{"formula": "Ba4ScSbTa2O12", "sg": "P4/mmm", "case": "+2% uniaxial strain parallel to [110]", "xc": "PBEsol", "average lateral strain [%]": -0.448}
{"formula": "NiCu", "sg": "P-6m2", "xc": "LDA", "total density of states (TDOS) at EF [states/eV per atom]": 0.729, "average Fermi velocity [10⁵ m/s]": 3.955, "energy relative to the CuPt-type phase [meV per atom]": 13.99}
{"formula": "Zn2SiO4 (zinc silicate)", "sg": "I4/mmm", "xc": "PBE", "density ρ [g/cc]": 5.532, "mean nearest-neighbour (NN) spacing [Å]": 1.822, "a-axis lattice constant [Å]": 3.524, "c-axis lattice parameter [Å]": 10.77, "average distance from the Zn site to its 9 nearest neighbors [Å]": 2.398, "measured": "Zn2SiO4 (willemite, R-3): density 4 g/cm³ (specific gravity of mineral)"}
{"formula": "Mo2S3Se", "sg": "P3m1", "case": "-0.5% uniaxial strain parallel to [1-100]", "xc": "GFN1-xTB (tight binding)", "remark": "doubtful: it relaxed to a cell whose proportions differ from the given one's by over 8%", "computed electronic band gap [eV]": 0.8, "measured": "Mo2S3Se (alloy, P63/mmc): optical gap 1.79 eV (1 layer, photoluminescence)"}
{"formula": "Co11Pd3", "sg": "P3m1", "case": "(0001) in-plane biaxial strain of +2.4%", "xc": "MACE-MPA-0 (machine-learned potential)", "V/N [Å³/atom]": 12}
{"formula": "W4SeTe7", "sg": "Pm", "case": "+3.38% shear, axes [001] and [010]", "xc": "LDA", "DOS within ~0.4 eV of EF [states/eV per atom]": 0.296}
{"formula": "Mo2S3Te", "sg": "P3m1", "xc": "GW (G₀W₀@PBEsol)", "computed electronic band gap [eV]": 0.8}
{"formula": "Sc2Pt8GaSb", "sg": "R3m", "case": "external pressure of 6 GPa", "xc": "PBEsol", "volume change [%]": -3.389}
{"formula": "Ge6SeTe5", "sg": "Cm", "case": "(001) in-plane biaxial strain of -1%", "xc": "r2SCAN", "longest Ge–neighbour distance in the first coordination sphere [Å]": 3.277, "strain component in the direction normal to (001) [%]": 0.892}
{"formula": "GdLaO3", "sg": "P3m1", "xc": "MACE-MPA-0 (machine-learned potential)", "lowest optical phonon frequency at Γ (imaginary shown as negative) [1/cm]": 90.14}
{"formula": "GaB3N2P2", "sg": "P-6m2", "case": "in the AlB3N2P2 lattice", "xc": "LDA", "computed lowest direct band-gap energy E_dir [eV]": 0.536}
{"formula": "NaZn2Al2", "sg": "I4/mmm", "xc": "PET-OMat-S (machine-learned potential)", "second-order elastic constant C11 [GPa]": 35.43, "second-order elastic constant C12 [GPa]": 46.95, "second-order elastic constant C13 [GPa]": 34.01, "second-order elastic constant C33 [GPa]": 98.11, "second-order elastic constant C44 [GPa]": 25.08}
{"formula": "ZnY2SnS6", "sg": "P-6m2", "xc": "PET-OMat-S (machine-learned potential)", "lowest optical phonon frequency at Γ (imaginary shown as negative) [1/cm]": -100.3}
{"formula": "Ag2InGaS4", "sg": "I-4", "case": "external pressure of 4 GPa", "xc": "PET-OMAD-S (machine-learned potential)", "V/N [Å³/atom]": 21}
{"formula": "NaO (sodium peroxide)", "sg": "P42/mmc", "xc": "PBEsol", "V/N [Å³/atom]": 16, "measured": "NaO (P-62m): volume 12.40 Å³/atom (diffraction)"}
{"formula": "Sn2GeSi", "sg": "P3m1", "xc": "LAK", "E_form [eV/atom]": 0.1}
{"formula": "Ga6P5As", "sg": "P3m1", "xc": "GW (G₀W₀@PBE)", "computed electronic band gap [eV]": 2.0}
{"formula": "CdHgSTe", "sg": "P3m1", "case": "(0001) in-plane biaxial strain of -1%", "xc": "TASK", "remark": "doubtful: so small a gap may close between the k-points", "computed electronic band gap [eV]": 0.1}
{"formula": "InGa2Al2As5", "sg": "I-4m2", "case": "+3% biaxial strain in the (001) plane, other dimensions held", "xc": "PBE+D3(BJ)", "ΔE vs. the undeformed cell [meV per atom]": 18.59, "average in-plane stress (tensile positive) [GPa]": 3.907}
{"formula": "2H-SiC", "sg": "P63mc", "case": "+3% biaxial strain in the (0001) plane", "xc": "GW (G₀W₀@PBE)", "computed electronic band gap [eV]": 3.2, "measured": "unstrained SiC (2H, P63mc): band gap 3.2 eV"}
{"formula": "Zn2SSe", "sg": "P3m1", "case": "(0001) biaxial strain, ε∥ = +3%, ε⊥ = 0", "xc": "PBEsol", "directionally averaged hole effective mass (harmonic mean) [mₑ]": 0.313, "ΔE vs. the undeformed cell [meV per atom]": 17.67, "average in-plane stress (tensile positive) [GPa]": 4.437}
{"formula": "ZrGe3O8", "sg": "P2/c", "case": "ordered P2/c structure with 50% unlike-atom pairs", "xc": "PBE", "remark": "doubtful: it includes the strain energy of another functional's geometry", "configurational energy (C222 ordering taken as zero) [meV per atom]": 4.032}
{"formula": "In2PBr", "case": "sheet", "xc": "HSE06@PBE", "E_vac − E_VBM [eV]": 5.8}
{"formula": "SrCd", "sg": "R-3m", "xc": "LDA", "computed electronic band gap [eV]": 0.0}
{"formula": "vacancy-ordered double perovskite Cs2TeCl6", "sg": "Fm-3m", "case": "-2.4% uniaxial strain along [110], other dimensions held", "xc": "PBE", "mean nearest-neighbour (NN) spacing [Å]": 2.820, "shortest Te–neighbor distance in the first coordination shell [Å]": 2.563, "longest Te–neighbour distance in the first coordination sphere [Å]": 2.566}
{"formula": "Si7Ge4Sn3", "sg": "Cm", "xc": "PET-OMat-S (machine-learned potential)", "E_form [eV/atom]": 0.1}
{"formula": "PbSnCl4", "sg": "P4/nmm", "xc": "rVV10", "lowest optical phonon frequency at Γ (imaginary shown as negative) [1/cm]": -54.24}
{"formula": "NaAg2", "sg": "Fd-3m", "case": "external pressure of 2.5 GPa", "xc": "PBEsol", "remark": "doubtful", "a-axis lattice constant [Å]": 7.748, "mean nearest-neighbour (NN) spacing [Å]": 2.897, "average distance from the Ag site to its 6 nearest neighbors [Å]": 2.739, "measured": "NaAg2 (Fd-3m) at ambient pressure: a = 7.943 Å (powder X-ray diffraction)"}
{"formula": "CoFe2Ni", "sg": "Pmm2", "xc": "r2SCAN", "remark": "doubtful", "average Fermi velocity [10⁵ m/s]": 3.028}
{"formula": "LiNb2AgO6", "sg": "R32", "case": "+2% uniaxial strain along [0001]", "xc": "HSE06@PBE", "computed lowest direct band-gap energy E_dir [eV]": 3.306}
{"formula": "Al5PAs4", "sg": "R3m", "xc": "r2SCAN+D3(BJ)", "directionally averaged hole effective mass (harmonic mean) [mₑ]": 0.307}
{"formula": "RhCo", "sg": "P-6m2", "xc": "PBEsol", "second-order elastic constant C12 [GPa]": 166.7, "second-order elastic constant C13 [GPa]": 134.2, "second-order elastic constant C33 [GPa]": 446.1, "second-order elastic constant C44 [GPa]": 105.5, "largest atomic spin magnetic moment [Bohr magnetons]": 1.890}